C5FeS5 (C2/c), at 6 GPa
functional: r2SCAN meta-GGA
hole mass (harmonic mean over directions): 1.124 m_e

magnesium zinc oxide (Mg2ZnO3) (I4/mmm, No. 139), -0.5% isotropic strain within the (100) plane
functional: mBJ
remark: doubtful
hole mass (harmonic mean over directions): 1.003 m_e

C4H6N2S4 (P-1), at 1 GPa
functional: r²SCAN+D3(BJ)-ATM
remark: doubtful
hole mass (harmonic mean over directions): 4.026 m_e

K4Pt2Te3Se (Cm)
functional: DFT (PBEsol)
hole mass (harmonic mean over directions): 1.429 m_e

As2KMg4P (P4/mmm, No. 123), at 1 gigapascals
functional: DFT-LDA
hole mass (harmonic mean over directions): 0.606 m_e

Cs2TlCl5 (I4mm), -0.75% uniaxial strain along [110]
functional: WC
hole mass (harmonic mean over directions): 2.498 m_e

ordered SnS1.5Se0.5 (P-1, No. 2), (001) biaxial strain, ε∥ = -3.6%, ε⊥ = 0
functional: rev-vdW-DF2
remark: doubtful: the gap is so narrow that the bands may be inverted
hole mass (harmonic mean over directions): 0.593 m_e

Ti-Ru-Al compound TiRuAl2 (F-43m, No. 216), (111) biaxial strain, ε∥ = +2.25%, ε⊥ = 0
functional: vdW-DF-C09
hole mass (harmonic mean over directions): 0.626 m_e

chalcopyrite CuGaTe2 (I-42d, No. 122)
functional: TASK
hole mass (harmonic mean over directions): 0.229 m_e
lab value: CuGaTe2 (I-42d): hole mass 0.65 m_e (powder, doped, 300 K, density-of-states mass from measured Seebeck and Hall data)

B2Sc3N4P (I-4m2)
functional: r2SCAN meta-GGA
hole mass (harmonic mean over directions): 0.613 m_e

α-As2Te3 (C2/m, No. 12), +1% axial strain in the [001] direction
functional: rev-vdW-DF2
remark: doubtful: the gap is so narrow that the bands may be inverted
hole mass (harmonic mean over directions): 0.136 m_e
lab value: unstrained As2Te3 (C2/m): hole mass 0.5 m_e

NaInHfF6 (P312), +2% biaxial strain in the (10-10) plane
functional: GLLB-SC
remark: doubtful
hole mass (harmonic mean over directions): 2.468 m_e

BrH phase III, -1.2% isotropic strain within the (001) plane
functional: r2SCAN meta-GGA
hole mass (harmonic mean over directions): 1.157 m_e

Cs2CdPH (P21/m)
functional: DFT (PBEsol)
remark: doubtful
hole mass (harmonic mean over directions): 2.404 m_e

Al2C6Cl10N2S4 (P-1, No. 2), under uniaxial strain of +2% in the [001] direction, other dimensions fixed
functional: DFT-LDA
remark: doubtful
hole mass (harmonic mean over directions): 2.540 m_e

alpha-alane (AlH3), at 15 gigapascals
functional: WC
hole mass (harmonic mean over directions): 0.642 m_e

silver zinc gallium sulfide (AgZn2GaS4) (Ama2, No. 40)
functional: r2SCAN meta-GGA
hole mass (harmonic mean over directions): 0.531 m_e
energy relative to the I-42m order: 44.33 meV/atom

anti-K2NiF4-type Bi2Ca4O, +3% isotropic strain within the (100) plane
functional: r2SCAN meta-GGA
hole mass (harmonic mean over directions): 0.215 m_e
energy relative to the unstrained cell: 14.24 meV/atom
mean in-plane stress, positive in tension: 2.834 GPa

magnesium beryllium cadmium telluride (Mg2BeCd3Te6) (P3m1, No. 156), (0001) biaxial strain, ε∥ = -1.5%, ε⊥ = 0
functional: DFT (PBEsol)
hole mass (harmonic mean over directions): 0.277 m_e
energy relative to the unstrained cell: 4.515 meV/atom
mean in-plane stress, positive in tension: -1.450 GPa

C16H12N8Se2 (P-1, No. 2), at 1.5 gigapascals
functional: DFT-LDA
hole mass (harmonic mean over directions): 2.798 m_e

hcp Ar (P63/mmc)
functional: HSE06+D3
remark: doubtful
hole mass (harmonic mean over directions): 3.722 m_e

Ag2CdGeS3Se (Cm, No. 8)
functional: r2SCAN meta-GGA
remark: doubtful: two programs disagree under PBEsol
hole mass (harmonic mean over directions): 0.369 m_e

H14O5Sn6 (C2, No. 5), at 3 gigapascals
functional: rVV10
hole mass (harmonic mean over directions): 0.957 m_e

ZnCdSe4 (P21/c), +2.25% shear strain between [001] and [010]
functional: DFT (PBEsol)
hole mass (harmonic mean over directions): 0.371 m_e
energy relative to the unstrained cell: 0.978 meV/atom
shear stress: 0.630 GPa

PbS3Se2Zn4 (R3m, No. 160)
functional: HLE17
hole mass (harmonic mean over directions): 0.634 m_e

C2HgN2 (I-42d, No. 122), at 4 gigapascals
functional: rev-vdW-DF2
hole mass (harmonic mean over directions): 2.743 m_e

InTaO4 (Cmcm), -1.6% biaxial strain in the (001) plane
functional: DFT (PBEsol)
hole mass (harmonic mean over directions): 1.442 m_e
energy relative to the unstrained cell: 3.727 meV/atom
mean in-plane stress, positive in tension: -2.507 GPa

C6H4BrNO (P21/c, No. 14), at 6 gigapascals
functional: r²SCAN+D3(BJ)
remark: doubtful
hole mass (harmonic mean over directions): 8.757 m_e

beta-O (R-3m)
functional: rVV10
remark: doubtful
hole mass (harmonic mean over directions): 3.806 m_e

Mg2Cd3S5 (I-4m2)
functional: r2SCAN meta-GGA
hole mass (harmonic mean over directions): 0.547 m_e

Ge3Cl2Br4 (P-3m1), +2.4% biaxial strain in the (0001) plane
functional: DFT-LDA
hole mass (harmonic mean over directions): 1.193 m_e

Ge3Si3N8 (R3), -1.5% uniaxial strain along [0001]
functional: r2SCAN meta-GGA
hole mass (harmonic mean over directions): 1.372 m_e
energy relative to the unstrained cell: 3.332 meV/atom
uniaxial stress, positive in tension: -6.810 GPa